Calculated properties

vdW-DF-cx run on silver chromium disulfide (No. 160) finished: maximum local spin moment = 2.957 μ_B; vs experiment: ordered moment 2.66 μB (for Cr, 1.5 K, neutron powder diffraction)
DFT-PBE run on rock-salt lanthanum monoselenide, (110) surface plane, 6.3 Å film (remark: doubtful: it includes the strain energy of another functional's geometry) finished: γ_surf = 0.80 J/m²
SCAN run on SnSiO₄ (No. 9) (remark: doubtful: it includes the strain energy of another functional's geometry) finished: enthalpy of formation = -2.21 eV/atom
DFT-PBE run on SnGe₆Si₃ (No. 160) (remark: doubtful: it relaxed to a cell whose proportions differ from the given one's by over 8%) finished: density of electronic states g(E) within roughly 0.4 eV on either side of the Fermi level = 0.071 states/eV per atom
DFT-PBEsol run on Cd2SSe (P-4m2), Mn substituting for Cd, 12.5% Mn finished: lattice parameter a = 4.185 Å, unit-cell edge length c = 5.918 Å, average of the 4 shortest interatomic distances from the doping site = 2.459 Å, relative change in volume per atom = -2.125 %
MACE-MPA-0 (machine-learned potential) run on Ta2VCN2 (Amm2), (010) surface, 17.8 Å film finished: γ_surf = 2.69 J/m²
WC run on tetrataenite (NiFe), (110) surface plane, 7.0 Å film finished: density of electronic states g(E) within roughly 0.2 eV on either side of the Fermi level = 1.027 states/eV per atom, spin polarisation of the electronic states near the Fermi level = -67.52 %, maximum local spin moment = 2.888 μ_B
DFT-r2SCAN run on L10 NiPt, (101) surface plane, 8.7 Å film (remark: doubtful) finished: workfunction = 4.99 eV
DFT-PBEsol run on Hf₂CN (No. 10), hydrogen-for-nitrogen substitution (site 1 of 2), 1 in 6 finished: substitution energy = 2.91 eV
HSE06+D3(BJ) run on wurtzite zinc selenide (No. 186) finished: theoretical energy band gap = 2.49 eV; vs experiment: band gap 2.8 eV (wurtzite, 300 K, direct)
DFT-PBE run on P₂Te₃ (No. 62) finished: volume = 28.3 Å³/atom
DFT-PBEsol run on chalcopyrite silver gallium selenide (No. 122), (110) surface plane, 6.3 Å film finished: γ_surf = 0.33 J/m²
DFT-PBEsol run on KNaMg₂As₂ (No. 99) finished: lattice parameter a = 4.458 Å, unit-cell edge length c = 7.474 Å
DFT-PBEsol run on 1T-Li₂MnO₂, (0001) surface plane, 10.5 Å film finished: net magnetization = 1.00 μ_B/atom
DFT-r2SCAN run on ditantalum silicide (No. 140), (101) surface plane, 9.7 Å film finished: density of electronic states g(E) within roughly 0.2 eV on either side of the Fermi level = 0.752 states/eV per atom
vdW-DF-cx run on tantalum disulfide (No. 166), 2D sheet, 2 layers finished: workfunction = 5.16 eV; vs experiment: TaS2 (P63/mmc): work function 5.6 eV
PBE+D3(BJ) run on ZnSnBr6 (R3) finished: lowest q = 0 optical phonon frequency ν_opt (minus sign if imaginary) = 59.30 cm-1, ⟨ε∞⟩ = 4.462, zero-frequency electronic refractive index (directional average) = 2.112
DFT-PBE run on AgAs₂ (No. 58), (001) surface plane, 6.8 Å film finished: workfunction = 4.07 eV
DFT-r2SCAN run on ZrTa₂C₃ (No. 164), nitrogen-for-carbon substitution (site 2 of 4), 1 in 18 finished: density of electronic states g(E) within roughly 0.4 eV on either side of the Fermi level = 0.265 states/eV per atom
DFT (LDA) run on ZrSeTe (No. 156), 2D sheet, 5 layers (remark: doubtful) finished: workfunction = 5.18 eV
PW91 run on NiCu4 (C2/m) finished: density of electronic states g(E) within roughly 0.2 eV on either side of the Fermi level = 0.432 states/eV per atom
LDA (VWN) run on Al₂Cu (No. 12), (100) surface plane, 20.1 Å film finished: density of electronic states g(E) within roughly 0.2 eV on either side of the Fermi level = 0.337 states/eV per atom
PET-OMat-S+D3(BJ) (machine-learned potential) run on Mg4Se3Te (Cm), (010) surface, 6.5 Å film finished: γ_surf = 0.55 J/m²
PET-OMAD-S (machine-learned potential) run on Cu₂CdSiSe₄ (No. 82), neutral vacancy on the cadmium sublattice, 32-atom cell, from the pure elements finished: energy of formation = 1.36 eV